Volume: theory against experiment

### C5H16NO5P (P-1)
| source | value | notes |
|---|---|---|
| r2SCAN+rVV10 | 7.89 Å³/atom | calculated |
| lab | 8.46 Å³/atom | 193 K, diffraction |

### PuSi2 (I41/amd)
| source | value | notes |
|---|---|---|
| r²SCAN | 18.9 Å³/atom | calculated |
| lab | 17.99 Å³/atom | diffraction |

### KSmGeSe4 (P21)
| source | value | notes |
|---|---|---|
| r2SCAN+rVV10 | 28.52 Å³/atom | calculated |
| r²SCAN | 29.52 Å³/atom | calculated |
| PBE | 30.49 Å³/atom | calculated |
| lab | 28.80 Å³/atom | 298 K, diffraction |

### CaAuSn (Pnma)
| source | value | notes |
|---|---|---|
| r²SCAN | 23.97 Å³/atom | calculated |
| lab | 23.54 Å³/atom | diffraction |

### As2O3 (P21/c)
| source | value | notes |
|---|---|---|
| PBE | 18.96 Å³/atom | calculated |
| lab | 16.56 Å³/atom | diffraction |

### C6H6CdCl2N4 (P21/c)
| source | value | notes |
|---|---|---|
| r2SCAN+rVV10 | 11.82 Å³/atom | calculated |
| lab | 12.27 Å³/atom | 296 K, diffraction |

### orthorhombic OsF6
| source | value | notes |
|---|---|---|
| r2SCAN+rVV10 | 13.17 Å³/atom | calculated |
| lab | 14.16 Å³/atom | diffraction |

### Pb2HoAl3O8 (Pn-3m)
| source | value | notes |
|---|---|---|
| r²SCAN | 14.97 Å³/atom | calculated |
| lab | 14.91 Å³/atom | diffraction |

### KTb(C2O4)(SO4)·H2O (P21/c)
| source | value | notes |
|---|---|---|
| r2SCAN+rVV10 | 11.49 Å³/atom | calculated |
| lab | 11.68 Å³/atom | 113 K, diffraction |
| lab | 12.00 Å³/atom | 173 K, diffraction |

### C8H8OS2 (P21)
| source | value | notes |
|---|---|---|
| r2SCAN+rVV10 | 10.15 Å³/atom | calculated |
| lab | 10.84 Å³/atom | 300 K, diffraction |

### C4H10CaN2O10 (C2/c)
| source | value | notes |
|---|---|---|
| r2SCAN+rVV10 | 9.04 Å³/atom | calculated |
| lab | 9.79 Å³/atom | 293 K, diffraction |

### C10H10Br4Cl2N2O2U (P-1)
| source | value | notes |
|---|---|---|
| r2SCAN+rVV10 | 15.05 Å³/atom | calculated |
| lab | 15.84 Å³/atom | 293 K, diffraction |